Task: estimate the HISS result for tetragonal Mn<sub>2</sub>Fe<sub>3</sub>Pt<sub>2</sub>Ni<sub>3</sub> (space group #123) (remark: not the ground state).
Answer: calculated energy band gap 0.00 eV

Task: estimate the MS1 result for tetragonal NiCu<sub>4</sub> (space group #84) (under 4 GPa pressure).
Answer: calculated energy band gap 0.00 eV
Measurements on Cu0.8Ni0.2 (alloy) at ambient pressure find a band gap of 0 eV (metallic, no gap).

Task: estimate the hybrid DFT (HSE06) result for tetragonal Y<sub>5</sub>CoPd<sub>4</sub> (space group #123) (at the lattice parameters of Y<sub>5</sub>CoAg<sub>4</sub>).
Answer: calculated energy band gap 0.00 eV

Task: estimate the hybrid DFT (HSE06) result for tetragonal ordered Ca<sub>3</sub>Sn<sub>0.5</sub>Si<sub>0.5</sub>O (space group #123) (ε<sub>biax</sub> = -1.2% in the (110) plane).
Answer: calculated energy band gap 0.31 eV

Q: What does LAK give for tetragonal ordered BaMg<sub>0.5</sub>Cd<sub>0.5</sub>As<sub>2</sub> (space group #119) (at the lattice parameters of Ba<sub>2</sub>MgZnAs<sub>4</sub>)?
A: The calculated energy band gap is 0.00 eV.

Q: What does BEEF-vdW give for Cd5Se4Te (space group R3m) (remark: doubtful: the gap is so narrow that the bands may be crossed or inverted)?
A: The calculated energy band gap is 0.08 eV.
Experiment gives CdSe0.8Te0.2 (alloy, P63mc) a band gap of 1.56 eV (film, optical absorption).

Task: estimate the SOGGA11-X result for trigonal InGa<sub>2</sub>Al<sub>3</sub>As<sub>6</sub> (space group #156) (at the lattice parameters of InGa<sub>2</sub>Al<sub>3</sub>P<sub>6</sub>).
Answer: calculated energy band gap 3.33 eV

Q: What does OFR2 give for tetragonal SrPt<sub>2</sub>GaAl (space group #119)?
A: The calculated energy band gap is 0.00 eV.

Task: estimate the sX-LDA result for fcc Xe (space group Fm-3m).
Answer: calculated energy band gap 6.76 eV
In the lab, Xe (Fm-3m) shows a band gap of 9.3 eV (exciton series limit in absorption and reflection).

Q: What does hybrid DFT (HSE06) give for trigonal CdHgZn<sub>4</sub>O<sub>6</sub> (space group #156)?
A: The calculated energy band gap is 0.55 eV.

Task: estimate the SOGGA result for hexagonal SrPdAs (space group #187) (at the lattice parameters of BaPdAs).
Answer: calculated energy band gap 0.00 eV

Task: estimate the DFT (r2SCAN) result for TeSe3O (space group P1).
Answer: calculated energy band gap 1.27 eV

Q: What does HISS give for Fe7SnAl4 (space group P-3m1) (on the lattice of Fe7GaAl4)?
A: The calculated energy band gap is 0.00 eV.

Q: What does TPSS give for Hf6CuGa2 (space group P-62m) (at 8 GPa)?
A: The calculated energy band gap is 0.00 eV.

Task: estimate the DD-RSH-CAM result for monoclinic ordered Ag<sub>2</sub>Si<sub>0.5</sub>Ge<sub>0.5</sub>S<sub>3</sub> (space group #8).
Answer: calculated energy band gap 2.25 eV

Q: What does DFT (r2SCAN) give for Ga3BN3As (space group Cm) (at 9 GPa)?
A: The calculated energy band gap is 0.00 eV.

Task: estimate the hybrid DFT (HSE06) result for tetragonal TaMnPd<sub>6</sub> (space group #123) (under 10 GPa pressure).
Answer: calculated energy band gap 0.00 eV

Task: estimate the hybrid DFT (HSE06) result for Cs2UO4 (space group I4/mmm).
Answer: calculated energy band gap 3.76 eV

Task: estimate the hybrid DFT (HSE06) result for tetragonal Pd<sub>5</sub>Cu<sub>4</sub> (space group #139) (ε<sub>biax</sub> = +2% in the (100) plane).
Answer: calculated energy band gap 0.00 eV

Task: estimate the SCAN result for SrAg2SnSe4 (space group I-42m).
Answer: calculated energy band gap 0.00 eV

Q: What does hybrid DFT (HSE06) give for monoclinic In<sub>2</sub>O<sub>3</sub> (space group #12) (under 10 GPa pressure)?
A: The calculated energy band gap is 2.40 eV.
Measurements on In2O3 (bixbyite) at ambient pressure find a band gap of 2.9 eV (direct, dipole-forbidden).

Task: estimate the SOGGA11-X result for orthorhombic YbI<sub>2</sub> (space group #58) (remark: 4f levels left out).
Answer: calculated energy band gap 6.30 eV

Task: estimate the DFT-PBEsol result for La9Ir2Sn3 (space group P-3m1).
Answer: calculated energy band gap 0.00 eV

Task: estimate the PBE0 result for triclinic Li<sub>2</sub>HgSiSSe<sub>3</sub> (space group #1) (ordered P1 structure with 67% unlike-atom pairs).
Answer: calculated energy band gap 3.70 eV